Simulation summary

Task: estimate the PBEsol result for monoclinic CuPS3 (C2/m) (ordering with C2/m symmetry, 57% of pairs unlike).
Answer: volume 20 Å³/atom

Task: estimate the PBE0 result for Cs4Ca4AsPSb2 (Aem2) (at 4.5 GPa).
Answer: computed band gap 3.0 eV

When unstrained Cu2ZnSiS4 (orthorhombic, wurtzite-derived, Pmn21) is measured, the band gap is 2.94 eV.
Q: What does PBEsol give for orthorhombic Cu2ZnSiS4 (Pmn21) (uniaxial [010] strain of +4.5%, laterally clamped)?
A: The computed band gap is 1.2 eV.

Q: What does TASK give for triclinic C14H12N2S4 (P-1) (under an applied pressure of 2 GPa)?
A: The hole mass (harmonic mean over directions) is 3.531 m_e.

Q: What does PET-OMat-S (machine-learned potential) give for tetragonal Nb7Ti (I4/mmm)?
A: The elastic constant C11 is 172.6 GPa, the elastic constant C12 is 167.7 GPa, the elastic constant C13 is 134.9 GPa, the elastic constant C33 is 205.3 GPa and the elastic constant C44 is -3.08 GPa.

Q: What does MACE-MPA-0 (machine-learned potential) give for monoclinic Ta2WMo6 (C2/m)?
A: The bulk modulus is 320 GPa.

Task: estimate the r2SCAN result for RaSrBiSbO6 (F-43m).
Answer: hole mass (harmonic mean over directions) 0.638 m_e

Q: What does LDA give for Ta2MoS2Se4 (P3m1)?
A: The density of states within about 0.2 eV of the Fermi level is 0.553 states/eV per atom.

Task: estimate the rev-vdW-DF2 result for trigonal RuSn4 (P3121).
Answer: density of states within about 0.4 eV of the Fermi level 0.478 states/eV per atom

Q: What does PBEsol give for LaCo2Ge2 (I4/mmm)?
A: The volume is 17 Å³/atom.

Task: estimate the LDA result for tetragonal GdAuOSe (P4/nmm).
Answer: largest spin moment on one atom 6.987 μB

Task: estimate the HSE06+D3 result for monoclinic C6N4 (P21/c) (under an applied pressure of 8 GPa).
Answer: longest distance from N to its first shell of neighbours 1.149 Å and change in volume -27.82 %

Task: estimate the MACE-MPA-0 (machine-learned potential) result for tetragonal CrAu2 (I4/mmm) (uniaxially strained by +1.2% along [001]).
Answer: energy relative to the unstrained cell 0.765 meV/atom and uniaxial stress, positive in tension 1.135 GPa

Task: estimate the HSE06 result for Zr4In2AlGa (Cmmm) (-2% biaxial strain in the (001) plane) (remark: doubtful).
Answer: energy relative to the unstrained cell 12.10 meV/atom

Q: What does PET-OMat-S (machine-learned potential) give for tetragonal LuScRh2Te2 (P-4m2)?
A: The bulk modulus is 110 GPa.

Task: estimate the LDA result for orthorhombic Si2GeSn (Pmm2) ((001) biaxial strain, ε_∥ = +4.5%, ε_⊥ = 0).
Answer: energy relative to the unstrained cell 44.85 meV/atom and mean in-plane stress, positive in tension 6.118 GPa

Experimentally, unstrained EuPtGe3 (BaNiSn3-type tetragonal, I4mm) has a saturation moment per atom of 1.3 μB (single crystal, in a saturating field, 1.85 K, magnetisation).
Task: estimate the PBEsol result for tetragonal EuPtGe3 (I4mm) (+1.5% shear, axes [100] and [001]).
Answer: net magnetic moment 1.4 μB/atom

Task: estimate the r2SCAN+rVV10 result for monoclinic NiV2Se6 (C2/m).
Answer: formation energy -0.6 eV/atom

Task: estimate the PET-OMat-S (machine-learned potential) result for hexagonal YNiGe (P63/mmc).
Answer: shear modulus (Hill average) 43.90 GPa, Young's modulus (Hill average) 114.2 GPa, elastic constant C11 185.4 GPa, elastic constant C12 85.20 GPa, elastic constant C13 76.02 GPa and elastic constant C33 89.95 GPa

Q: What does PET-OMAD-S (machine-learned potential) give for tetragonal LuLi4 (I4/m)?
A: The volume is 21 Å³/atom.

As measured, PbO2 (Fm-3m) has a = 5.349 Å (fluorite). As measured, PbO2 (plattnerite, rutile type, P42/mnm) has a density of 9.56 g/cm³.
Task: estimate the r2SCAN result for fluorite-type PbO2.
Answer: lattice constant a 5.330 Å, density 10.49 g/cm³ and mean distance to the nearest neighbour 2.308 Å

Task: estimate the PET-OMat-S (machine-learned potential) result for W5Te8 (C2/m) (-1.5% uniaxial strain along [001]).
Answer: energy relative to the unstrained cell 1.676 meV/atom and uniaxial stress, positive in tension -1.476 GPa

Task: estimate the SevenNet-0 (machine-learned potential) result for Pb2Sn2S3Te (Cm).
Answer: volume 28 Å³/atom

Q: What does r2SCAN give for monoclinic ZrTi3Co2Si2 (Pm)?
A: The reflectance at 589 nm is 55.67 %, the refractive index at 589 nm is 3.428, the extinction coefficient at 589 nm is 3.365, the refractive index at 193 nm is 1.654 and the extinction coefficient at 193 nm is 2.007.